## cubic TcMoV2 (space group Fm-3m, No. 225), spin-orbit: if heavy
phonons alone in r2SCAN, at 300 K results
phonon-limited resistivity at 300 K: 5.72 μΩ cm
mean free path of electrons at 300 K in r2SCAN, with any correction for spin-orbit coupling: 13.2 nm

## ZnAl2SnN4 (space group I-42m)
DFT-r2SCAN results
electronic permittivity: 5.33
lowest optical vibration at Γ: 172 cm⁻¹
highest vibration at Γ, with the longitudinal shift: 798 cm⁻¹
mean frequency of the polar vibrations: 503 cm⁻¹

## rock-salt YTe (space group Fm-3m)
DFT-r2SCAN results
formation energy: -1.52 eV/atom

## rhombohedral Al2Be2Sr2O7 (space group R-3m, No. 166)
r2SCAN+rVV10 results
volume: 14.8 Å³/atom

## GaSCl (space group P3m1), (01-13) surface
r2SCAN+rVV10 results
surface energy: 0.35 J/m2

## orthorhombic Cr2VC2 (space group Cmcm, No. 63)
DFT-r2SCAN results
net magnetic moment: 0.00 μB/atom

## Cu3Au3Ta2Se8 (space group R3m), temperature: 600, bands: hse06, carriers: holes, doping: 19
AMSET without the carriers' screening of phonons (r2SCAN's bands fitted to HSE06's, with spin-orbit coupling) results
mobility of holes at 600 K by AMSET: 39 cm²/(V s)
mobility of holes at 600 K by AMSET along the second-best axis: 42 cm²/(V s)
share of polar phonons in the pure crystal's scattering of holes at 600 K: 90 %
rate at which polar phonons scatter holes in the pure crystal at 600 K: 47.6 per ps
mobility with 10¹⁹ holes per cm³ at 600 K by AMSET: 24 cm²/(V s)
conductivity with 10¹⁹ holes per cm³ at 600 K by AMSET: 38 S/cm

## CuBe3AlO5 (space group P3m1)
DFT-r2SCAN results
bulk modulus: 209 GPa

## triclinic Mg5LaSb9Se9S11 (space group P1, No. 1), gap: HSE06
MPB, on r2SCAN with the gap of HSE06 results
shortest wavelength at which a waveguide's dispersion is anomalous: 796 nm

## Rb2MgGeO4 (space group Pca21), temperature: 300, mass of: Rb, mass: 39.1
Boltzmann equation in r2SCAN, with Rb's mass set to 39.1 results
mean width of the phonons, as a share of their frequency, at 300 K by the Boltzmann equation in r2SCAN, with one element's mass changed: 9.31 %

## monoclinic TiO2 (space group C2/m, No. 12)
B3LYP results
net magnetic moment: 0.00 μB/atom

## orthorhombic SnHgK2 (space group Cmcm, No. 63)
DFT-r2SCAN results
net magnetic moment: 0.00 μB/atom

## orthorhombic Al2Li2GeP4 (space group I222, No. 23)
DFT-r2SCAN results
calculated band gap: 1.67 eV

## hexagonal BeScB (space group P6_3/mmc, No. 194)
DFT-r2SCAN results
Young's modulus: 256 GPa

## Ni2WMoSe4Cl4 (space group P-6m2), temperature: 300
r2SCAN+rVV10 results
share of the heat-carrying phonons' scattering that is by four-phonon collisions at 300 K by the Boltzmann equation in r2SCAN: 3.8 %
free path beyond which half of the heat is carried at 300 K by the Boltzmann equation in r2SCAN: 77.0 nm

## Sc2SnSbTe2 (space group P-4m2), (110) surface
r2SCAN+rVV10 results
surface energy: 0.61 J/m2

## trigonal ZnMgAsI (space group P-3m1, No. 164), temperature: 300
r2SCAN+rVV10 results
lattice thermal conductivity along c at 300 K by the Boltzmann equation in r2SCAN: 0.66 W/(m K)

## β-MnB
DFT-r2SCAN results
largest atomic moment: 2.15 μB
magnetisation: 1.46 T
size of the spin polarisation at Fermi level: 27 %
lead of parallel spins over the best other order: 114 meV per magnetic atom
expt.: saturation moment per atom 0.96 μB (0 K)

## ilmenite AgSbO3
DFT-HSE06 results
calculated band gap: 1.80 eV
expt.: optical gap 2.5 eV (at room temperature, by spectroscopic ellipsometry, on a pressed pellet)

## tetragonal InAuZn2Te4 (space group I-42m, No. 121), (001)-oriented surface
DFT-r2SCAN results
surface energy: 0.36 J/m2

## tetragonal Hg4MgS5 (space group I-4m2, No. 119)
r2SCAN+rVV10 results
remark: without LO-TO splitting
highest zone-center phonon frequency: 353 cm-1

## orthorhombic GaLa3Po6 (space group Cmc2_1, No. 36), temperature: 300
Boltzmann equation in PET-MAD, on a structure that the potential relaxed and DFT didn't results
share of the lattice thermal conductivity that is tunnelling between modes at 300 K by the Boltzmann equation in a learned potential: 8.83 %
share of the heat-carrying phonons' scattering that is by four-phonon collisions at 300 K by the Boltzmann equation in a learned potential: 6.8 %
free path beyond which half of the heat is carried at 300 K by the Boltzmann equation in a learned potential: 44.4 nm
lattice thermal conductivity along a at 300 K by the Boltzmann equation in a learned potential: 1.11 W/(m K)
lattice thermal conductivity along b at 300 K by the Boltzmann equation in a learned potential: 0.89 W/(m K)
lattice thermal conductivity along c at 300 K by the Boltzmann equation in a learned potential: 0.99 W/(m K)

## GaGe4As (space group P3m1), temperature: 300
DFT-r2SCAN results
lattice thermal conductivity in its best direction at 300 K by the Boltzmann equation in r2SCAN: 43.15 W/(m K)
mean lattice thermal conductivity with one isotope of each element at 300 K by the Boltzmann equation in r2SCAN: 45.02 W/(m K)
share of the heat-carrying phonons' scattering that is by four-phonon collisions at 300 K by the Boltzmann equation in r2SCAN: 8.5 %
free path beyond which half of the heat is carried at 300 K by the Boltzmann equation in r2SCAN: 199.1 nm
lattice thermal conductivity along a at 300 K by the Boltzmann equation in r2SCAN: 43.15 W/(m K)
lattice thermal conductivity along b at 300 K by the Boltzmann equation in r2SCAN: 43.15 W/(m K)

## monoclinic WBO3 (space group C2/c, No. 15)
DFT-r2SCAN results
formation energy: -2.10 eV/atom